compound & space group & system & functional & result & expt. \\
\hline
Li3VO4 (lithium orthovanadate) & C2/m, #12 & on the lattice of Li3NbO4 & GW (G₀W₀@r2SCAN) & calculated lowest direct bandgap 2.675 eV & unstrained Li3VO4 (Pmn21): optical gap 3.87 eV (single crystal, UV-visible transmission edge) \\
SnGe2SiS8 & P-4 & on the lattice of SnGe2SiSe8 & HSE06 & calculated lowest direct bandgap 3.485 eV; median photon energy hν for optical transitions 6.602 eV & - \\
Li2Bi2O2SSe & P4mm, #99 & - & evGW0@r2SCAN & calculated lowest direct bandgap 2.675 eV & - \\
Hf3SnS7Se & P3m1, #156 & - & B3PW91 & calculated lowest direct bandgap 2.607 eV; median photon energy hν for optical transitions 6.462 eV & - \\
LaInCdTeSe2 & Pm, #6 & - & GGA-PBEsol & calculated lowest direct bandgap 1.151 eV & - \\
BiF3 & Fm-3m & - & GW (G₀W₀@PBE) & calculated lowest direct bandgap 5.814 eV & - \\
CsBiSe2 & R3m, #160 & - & B3PW91 & calculated lowest direct bandgap 2.371 eV & - \\
tetradymite-type Sb2SeTe2 & R-3m, #166 & - & HSE06+D3(BJ) & calculated lowest direct bandgap 0.297 eV & band gap 0.34 eV (296 K, optical transmission) \\
MgIn2Se4 & I422 & at 4 GPa & M11 & calculated lowest direct bandgap 5.464 eV; median photon energy hν for optical transitions 10.01 eV & - \\
Cs2Na3Br5 & C2/m & on the lattice of Rb2Na3Br5 & r²SCAN & calculated lowest direct bandgap 4.861 eV & - \\
C9H5N & P-1, #2 & at 2 GPa & GW (G₀W₀@r2SCAN) & calculated lowest direct bandgap 4.965 eV & - \\
BaSbO3 & C2/m & - & GLLB-SC & calculated lowest direct bandgap 2.627 eV & BaSbO3 (breathing-distorted cubic perovskite, Fm-3m): smallest direct gap 2.54 eV (powder, 300 K, diffuse reflectance spectroscopy) \\
LiCuBi2O2S2 & P-4m2, #115 & - & GW (G₀W₀@r2SCAN) & calculated lowest direct bandgap 1.379 eV; median photon energy hν for optical transitions 5.341 eV & - \\
LiZnCdGaSe4 & I-4, #82 & +2.25% biaxial strain in the (110) plane & B1WC & calculated lowest direct bandgap 2.196 eV & - \\
Ba2CdS3 & Pnma, #62 & - & GW (G₀W₀@r2SCAN) & calculated lowest direct bandgap 3.266 eV & - \\
Pb3CdSSe3 & Imm2, #44 & +1% uniaxial strain along [100] & r²SCAN & calculated lowest direct bandgap 1.390 eV & - \\
Ti2Sn3S4Se6 & P3m1, #156 & on the lattice of Hf2Sn3S4Se6 & HSE06+D3(BJ) & calculated lowest direct bandgap 0.643 eV & - \\
Cd3Hg2S4Se & I-4m2 & - & HSE06 & calculated lowest direct bandgap 1.038 eV & - \\
BaZnO2 (barium zincate) & P4/nmm, #129 & - & HSE06 & calculated lowest direct bandgap 4.301 eV; median photon energy hν for optical transitions 9.851 eV & - \\
La2SnBr2 & R-3m & +2% biaxial strain in the (0001) plane, other dimensions held & r²SCAN & calculated lowest direct bandgap 0.817 eV & - \\
open-framework silicon (Si24) & - & +3.38% shear strain between [010] and [100] & LDA & calculated lowest direct bandgap 0.474 eV & unstrained Si (Cmcm): smallest direct gap 1.51 eV (single crystal, optical absorption) \\
C14H8Hg2I4S6 & P-1, #2 & +2.25% biaxial strain in the (001) plane & HSE06+D3 & calculated lowest direct bandgap 2.771 eV; energy relative to the unstrained structure 0.148 meV per atom; average in-plane stress (tensile positive) 0.199 GPa & - \\
BaSrAl2F10 & C2, #5 & - & rSCAN & calculated lowest direct bandgap 7.663 eV & - \\
pyrite-type SiO2 & Pa-3 & - & HSE06 & calculated lowest direct bandgap 6.643 eV & SiO2 (P42/mnm): optical gap 8.75 eV (single crystal, 290 K, optical absorption threshold) \\